DFT results

Task: estimate the HSE06 result for FeO (P6_3/mmc) (FM configuration) (remark: doubtful: the run may have ended in a false, metastable or unconverged electronic or spin state).
Answer: largest spin moment on one atom 3.724 μB
Experimentally, FeO (Fm-3m) has an ordered moment of 4.03 μB (for Fe, for the composition Fe₀.₉₉O, at 8 K, by neutron diffraction, on a powder).

Q: What does PBEsol give for CaTiCl5 (C2/c)?
A: The largest spin moment on one atom is 0.820 μB.